{"compound": "Al₃As₂Sb", "space_group": "P3m1", "system": "under uniaxial strain of +1.5% in the [1-100] direction", "method": "DFT (LDA)", "computed smallest direct gap [eV]": 0.229}
{"compound": "Li₃SbTe₄", "space_group": "I-42m", "method": "PW91", "computed smallest direct gap [eV]": 0.789}
{"compound": "chalcopyrite magnesium silicon nitride", "method": "r²SCAN+D3(BJ)", "computed smallest direct gap [eV]": 4.284, "experimental value": "MgSiN2 (Pna21): smallest direct gap 6.35 eV (film, optical transmittance)"}
{"compound": "silica", "space_group": "Cmce", "system": "under uniaxial strain of +0.5% in the [010] direction", "method": "HSE06@PBE", "computed smallest direct gap [eV]": 7.190, "experimental value": "unstrained SiO2 (P42/mnm): optical gap 8.75 eV (single crystal, 290 K, optical absorption threshold)"}
{"compound": "Al₂TeSe", "space_group": "R3m", "method": "r²SCANh", "computed smallest direct gap [eV]": 2.277}
{"compound": "lonsdaleite (carbon)", "method": "GW (G0W0@PBE)", "computed smallest direct gap [eV]": 6.739, "experimental value": "C (diamond, Fd-3m): smallest direct gap 7.3 eV (Γ25'v to Γ15c)"}
{"compound": "Ge₄SSe₃", "space_group": "Pm", "system": "under biaxial strain of +2% in the (001) plane", "method": "rev-vdW-DF2", "computed smallest direct gap [eV]": 1.037}
{"compound": "strontium lead titanium oxide SrPbTi₂O₆", "space_group": "Pmm2", "system": "in the BaPbTi₂O₆ lattice", "method": "PBEsol0", "computed smallest direct gap [eV]": 4.250}